Calculated properties

At the GGA-PBE level, ordered Hf0.5Zr0.5O2 (P2_1) shows a heat of formation of -3.4 eV atom⁻¹.
According to rev-vdW-DF2, a (11-20) slab of wurtzite zinc telluride (t_film = 8.7 Å) has an electron affinity of 3.7 eV. Measurements on ZnTe (F-43m) find an electron affinity of 3.53 eV.
At the GGA-PBE level, a (11-20) slab of europium aluminum silicide EuAl2Si2 (P-3m1) (t_film = 6.3 Å) shows an E_surf of 1.0 J m-2.
According to rev-vdW-DF2, Ge2Bi3SbTe8 (Pm) has a CBM effective mass of 0.12 mₑ.
At the GGA-PBE level, a (10-10) slab of Fe2P-type dipalladium silicide (t_film = 22.6 Å) shows an E_surf of 1.4 J m-2.
At the GGA-PBEsol level, In4NP2As (R3m) shows a cell length a of 4.030 Å, a lattice constant c of 39.88 Å, a volumetric mass density of 5.419 g/cc, a mean distance to the closest neighbouring atom of 2.411 Å and a minimum distance between any two atoms of 2.159 Å.
According to LDA, a (110) slab of 3C-carborundum (F-43m) (4.6 Å film with H-terminated surfaces) has a VBM depth below vacuum of 5.2 eV.
At the PBE+D3(BJ) level, a vanadium-for-Mo substitution in ordered W0.5Mo0.5S2 (R3m) (1/4 substitution) shows a cell length a of 3.162 Å, a lattice constant c of 35.37 Å, an average of the 6 shortest interatomic distances from the doping site of 2.344 Å and a ΔV_atom/V_atom of -1.544 %.
According to GGA-PBEsol, P(C) in a sheet of carbon (1/32 substitution) has a calculated maximum gap around the Fermi energy of 0.403 eV and a calculated highest occupied to lowest unoccupied eigenvalue gap of 0.130 eV.
At the GGA-PBE level, a (110) slab of Mo-Cr-Al compound MoCrAl (I4mm) (t_film = 4.3 Å) (remark: doubtful) shows a vacuum work function of 4.8 eV.
According to GGA-PBEsol, the cadmium mercury zinc sulfide Cd2HgZnS4 (P3m1) has a cell length a of 4.040 Å and a lattice constant c of 13.33 Å.
According to GGA-PBEsol, a (11-20) slab of Pt-Au compound PtAu (R-3m) (t_film = 4.2 Å) has an E_surf of 1.9 J m-2.
At the GGA-PBEsol level, a (100) slab of tantalum molybdenum nitride TaMoN2 (Imm2) (t_film = 5.8 Å) shows an E_surf of 2.8 J m-2.
According to GGA-PBEsol, the gallium tantalum niobium oxide Ga4Ta3NbO16 (I-42m) has a hole conductivity effective mass (directional harmonic mean) of 1.284 mₑ, a Hill shear modulus of 52.88 GPa, a Young's modulus (Voigt–Reuss–Hill average) of 144.7 GPa, an ω_max(Γ) of the simulation cell of 932.1 cm^-1 and a mixing energy relative to GaNbO4 and GaTaO4 in the I-4m2 structure of 0.222 meV per atom.
At the GGA-PBE level, ordered Ga0.5Al0.5 (R-3m) (remark: doubtful: it includes the strain energy of another functional's geometry) shows a heat of formation of 0.0 eV atom⁻¹.
According to GGA-PBEsol, neutral V(Au) in CsCl-type AuMg (32-atom supercell) has an electronic density of states near the Fermi level (within about 0.4 eV) of 0.280 states/eV per atom.
According to GGA-PBEsol, neutral Ta(i) in ditantalum pentoxide (Pbam) (O-rich case, periodic cell with 28 atoms) (remark: doubtful) has a ΔE_f of 13.3 eV.
At the AM05 level, In(Re) in mercury rhenium oxide HgReO3 (Pm-3m) (1/8 substitution) (remark: doubtful: it includes the strain energy of another functional's geometry) shows an energy of substitution of 0.6 eV.
According to GGA-PBE, a (100) slab of calcium nickel germanide CaNi2Ge2 (I4/mmm) (t_film = 6.1 Å) (remark: doubtful: it includes the strain energy of another functional's geometry) has an E_surf of 1.3 J m-2.
At the PET-OMAD-S (machine-learned potential) level, zirconium(IV) oxide (P4_2/nmc) shows a volume of 11 Å3/atom. As measured, ZrO2 (P42/nmc) has a volume of 11.13 Å³/atom (diffraction).
According to r²SCAN, a (111) slab of L12 CuNi3 (t_film = 6.0 Å) has a vacuum work function of 5.0 eV.
According to LDA, Sb substituting for Si (site 2 of 2) in V6Ni16Si7 (Fm-3m) (1 in 7) has an electronic density of states near the Fermi level (within about 0.4 eV) of 0.975 states/eV per atom, a spin polarization near E_F of 15.61 %, a net spin magnetization integrated over the cell of 7.976 Bohr magnetons and a highest spin moment of any atom of 1.027 Bohr magnetons.
At the GGA-PBEsol level, Si(P) in a sheet of MgP2SnS6 (1/6 substitution) shows a net spin magnetization integrated over the cell of 0.999 Bohr magnetons and a highest spin moment of any atom of 0.066 Bohr magnetons.
According to GGA-PBE, ordered Ge0.3Si0.7 (Imm2) has a Hill shear modulus of 58.09 GPa and a Young's modulus (Voigt–Reuss–Hill average) of 140.4 GPa.